Within r²SCAN, delafossite AgAlO$_2$ (space group R$\bar{3}$m) is found to have a mean atomic volume of 11.0 Å³/atom. When AgAlO2 (P63/mmc) is measured, the volume is 11.09 Å³/atom (diffraction).
Within r2SCAN+U, BaFe$_2$TiO$_6$ (space group P3m1) (remark: the magnetic order is undecided) is found to have a total magnetic moment per atom of 0.25 Bohr magnetons per atom.
CoGe$_7$ (space group Pmn2$_1$) was studied in r²SCAN, where its highest magnetic moment on any atom equals 1.74 μ_B, its saturation magnetization equals 0.08 T and its absolute value of the spin polarization at E$_F$ equals 30 %.
Within r²SCAN, GaNbO$_2$ (space group P2$_1$/m) is found to have a mean atomic volume of 14.9 Å³/atom.
Cu$_2$MoO$_6$ (space group P$\bar{1}$) was studied in r²SCAN, where its highest magnetic moment on any atom equals 0.65 μ_B, its saturation magnetization equals 0.00 T and its energy gain of the FM state over the most stable alternative spin configuration equals -15 meV per magnetic atom.
Within r²SCAN, Mn$_5$Ga$_3$Ge$_2$ (space group Cmcm) is found to have a bulk modulus K of 64 GPa.
a (1 0 $\bar{1}$)-oriented Zr$_{12}$Nb$_3$Ni$_{15}$In$_{10}$Bi$_5$ surface (space group C2) (NM calculation) was studied in r²SCAN, where its surface formation energy equals 1.65 J/m^2.
MnPdGe2 (space group P-3m1) was studied in r²SCAN, where its calculated energy band gap equals 0.00 eV.
Co3Pt (space group Pm-3m) was studied in r²SCAN, where its formation energy from the elements equals -0.08 eV/atom.
Sc$_2$VON$_2$ (space group P$\bar{3}$m1) was studied in r²SCAN, where its mean atomic volume equals 10.6 Å³/atom.
Within r²SCAN, A15 V3Pt (space group Pm-3n) is found to have a rigidity modulus of 113 GPa and a modulus of elasticity in tension of 288 GPa.
Within r²SCAN, Mg$_2$IrO$_4$ (space group Imma) is found to have a volumetric mass density of 6.56 g/cm³ and a cohesion energy of 5.16 eV/atom.
Within r²SCAN, BeCoS$_2$ (space group R3m) is found to have a bulk modulus K of 81 GPa.
Hf4Zr3N (space group C2) was studied in r²SCAN, where its formation energy from the elements equals -0.51 eV/atom.
Within r²SCAN, La$_4$Fe$_6$O$_{15}$ (space group Cm) is found to have a volumetric mass density of 5.54 g/cm³ and an energy relative to competing phases of 64 meV/atom.
Within r²SCAN, the (110) surface of Mn4CoGa (space group P42/mmc) is found to have a surface formation energy of 1.70 J/m^2.
TiMo$_4$Co$_3$ (space group R$\bar{3}$m) (double counting: fixed, kelvin: 600) was studied in PBEsol+DMFT at 600 K with a fixed double counting, paramagnetic, where its DMFT spectral gap in the paramagnetic state equals 0.0 eV, its DMFT quasiparticle mass enhancement m*/m$_b$ equals 2.60, its γ per formula unit (DMFT) equals 111.7 mJ/(mol K²), its largest long-lived local moment along one axis in paramagnetic DMFT equals 1.00 μ_B and its largest unscreened (instantaneous) local moment along one axis within DMFT equals 1.80 μ_B.
Co$_3$Sb$_4$ (space group C2/m) was studied in r2SCAN+rVV10 (remark: the magnetic order is undecided), where its highest magnetic moment on any atom equals 0.14 μ_B, its saturation magnetization equals 0.02 T, its absolute value of the spin polarization at E$_F$ equals 5 % and its energy gain of the FM state over the most stable alternative spin configuration equals 0.0 meV per magnetic atom.
Co6B (space group P21/m) was studied in r²SCAN, where its volumetric mass density equals 8.60 g/cm³, its energy relative to competing phases equals 21 meV/atom, its cohesion energy equals 5.00 eV/atom and its density of states at the Fermi energy equals 0.74 per eV per atom.
Within r²SCAN, Ca$_3$Y$_2$Sb$_4$ (space group P4$_1$2$_1$2) is found to have a volumetric mass density of 4.84 g/cm³, an energy relative to competing phases of 33 meV/atom and a cohesion energy of 4.03 eV/atom.
Within r²SCAN, RbHg$_2$O$_2$ (space group C2/m) is found to have a total magnetic moment per atom of 0.00 Bohr magnetons per atom.
Within r²SCAN, RbAg$_2$F$_4$ (space group Fddd) is found to have a volumetric mass density of 5.09 g/cm³, an energy relative to competing phases of 75 meV/atom, a cohesion energy of 3.14 eV/atom and a density of states at the Fermi energy of 0.18 per eV per atom.
Co$_{13}$Pt$_3$ (space group Imm2) was studied in r²SCAN, where its mean atomic volume equals 11.7 Å³/atom.
ZrTi$_2$C$_3$ (space group P$\bar{3}$m1) was studied in PBEsol+DMFT at 600 K with a fixed double counting, where its relative DMFT spectral weight of the magnetic ions at the poorer gap edge (taken as 0 for no gap or a gap set by a wide band) equals 0.00 %.